First-principles data

MACE-MPA-0+D3(BJ) (machine-learned potential) gives orthorhombic lanthanum sulfide (LaS2) in Immm a mean atomic volume of 25.6 Å3/atom. In the lab, LaS2 (Pnma) shows a volume of 22.93 Å³/atom (diffraction).
optB88-vdW gives the (100) facet of tetragonal niobium vanadium boride (NbVB) in I4/mmm (9.9 Å film) a calculated bandgap of 0.00 eV.
r²SCAN gives tetragonal Sn2SeTe in I41/amd (remark: doubtful: two programs disagree under PBEsol) an imaginary part of the refractive index at 589 nm of 5.259.
GGA-PBEsol predicts that the monoclinic Ga4P3Sb(010) surface in Cm (5.9 Å film) has an ionisation energy of 5.16 eV.
rSCAN gives the (001) surface of CaZnP in C2/m (12.5 Å film) a calculated lowest direct bandgap of 1.190 eV.
DD-RSH-CAM gives an In_{Al}⁰ center (site 2 of 4) in tetragonal indium aluminum phosphide (InAl3P4) in P-4m2 (32-atom cell) a calculated widest band gap in the vicinity of the Fermi level of 2.099 eV and a calculated energy of the lowest unoccupied state relative to the highest occupied state of 2.099 eV.
r²SCAN predicts that CdHfF6 in Fm-3m has a calculated bandgap of 6.67 eV.
r²SCAN gives the (101) facet of tetragonal hafnium copper germanide (HfCuGe2) in P4/nmm (10.4 Å film) an electronic density of states near the Fermi level (within about 0.2 eV) of 0.463 states/eV per atom.